Simulation summary

F3 Li1 Ra1 (space group P6₃/mmc, hexagonal); r2SCAN meta-GGA; average volume per atom 13.5 Å³ per atom
Al4 Mg1 (space group P6₃/mmc, hexagonal); r2SCAN+rVV10; crystal density 2.58 g/cm3; cohesive energy per atom 3.32 eV atom⁻¹; density of states at the Fermi energy 0.343 per eV per atom
Ba2 Ga1 Ir1 (space group Amm2, orthorhombic); DFT (PBE); crystal density 6.75 g/cm3; energy relative to the most stable decomposition products -12 meV/atom; cohesive energy per atom 3.77 eV atom⁻¹; density of states at the Fermi energy 0.50 per eV per atom
Cs2 F4 Mo1 O2 (space group Imm2, orthorhombic); r2SCAN meta-GGA; crystal density 4.08 g/cm3; cohesive energy per atom 4.60 eV atom⁻¹
Hg1 I2 O2 Sr2 (space group C2/m, monoclinic); G₀W₀@r2SCAN (with r2SCAN's spin-orbit coupling added); calculated min. direct gap (G0W0, incl. SOC) 4.97 eV; calculated energy difference between the lowest direct and fundamental quasiparticle gaps (G₀W₀ including spin–orbit coupling) 0.26 eV
Bi1 Pd1 Te1 (space group P-3m1, trigonal); DFT-LDA; calculated bandgap 0.00 eV; vs experiment: Bi1 Pd1 Te1 (C2): band gap 0 eV (a metal, no gap)
Ir1 Mg3 (space group P6₃cm, hexagonal); r2SCAN meta-GGA; average volume per atom 18.3 Å³ per atom; vs experiment: Ir1 Mg3 (P63/mmc): volume 18.43 Å³/atom (diffraction)
As2 Cs2 Ga1 Na1 (space group Ibam, orthorhombic); vdW-DF3-opt2; calculated bandgap 0.97 eV
Cl6 K2 Mn1 (space group Fm-3m, cubic); r2SCAN+rVV10; max. atomic moment 2.90 Bohr magnetons; volume magnetization μ_0M 0.00 T; magnetic energy difference ΔE = E_other − E_FM (lowest-energy other order) -5 meV per magnetic atom
Cr2 F15 Li9 (space group Cm, monoclinic); PBE0; heat of formation -3.06 eV atom⁻¹
As1 Rh2 Ti1 (space group Fm-3m, cubic); DFT (PBEsol); heat of formation -0.49 eV atom⁻¹
Al2 Co1 Cu1 (space group Cmme, orthorhombic); r2SCAN meta-GGA; total magnetic moment per atom 0.00 μB per atom